Calculated properties

crystal & symmetry & method & remark & computed band gap [eV] & experiment \\
\hline
KBa$_{31}$Ti$_{7}$PN$_{32}$ & #1 & r2SCANh & - & 1.85 & - \\
monoclinic LaBiO$_{4}$ (lanthanum bismuth oxide) & P2$_{1}$/c & HSE06 & - & 2.20 & - \\
tetragonal BiPaO$_{4}$ (bismuth protactinium oxide) & I4$_{1}$/amd & r²SCAN & - & 2.44 & - \\
monoclinic Al$_{2}$MgCaSi$_{2}$N$_{6}$ & Pc & TASK & - & 5.56 & - \\
monoclinic MgLiNaSiTe$_{4}$ & Pc & HSE06 & - & 2.62 & - \\
tetragonal In$_{2}$CsSbSe$_{2}$ & P-4m2 & HSE06 & - & 0.88 & - \\
orthorhombic TaNb$_{7}$O$_{20}$ (tantalum niobium oxide) & Immm & HSE06 & - & 2.74 & - \\
rhombohedral TlAlF$_{6}$ (thallium aluminum fluoride) & R-3 & r2SCAN+rVV10 & - & 3.94 & - \\
orthorhombic SrY$_{2}$Te$_{4}$ (strontium yttrium telluride) & Pnma & HSE06 & - & 1.45 & - \\
monoclinic Mg$_{3}$N$_{2}$ (magnesium nitride) & C2/m & r²SCAN & - & 1.25 & Mg3N2 (Ia-3): band gap 2.8 eV \\
YCuH4 & P4/nbm & HSE06 & - & 1.38 & - \\
BiNiO(AsO4) & P-1 & HSE06 & - & 4.47 & - \\
triclinic SnV$_{16}$S$_{24}$ (tin vanadium sulfide) & P-1 & HSE06 & - & 0.61 & - \\
tetragonal Na$_{2}$Si$_{2}$O$_{5}$ & I-4 & HSE06 & - & 5.43 & - \\
TmAlO3 & Pnma & TASK & 4f levels left out & 7.83 & - \\
monoclinic TaTi$_{7}$Hf$_{3}$GdO$_{24}$ & Pm & HSE06 & - & 4.80 & - \\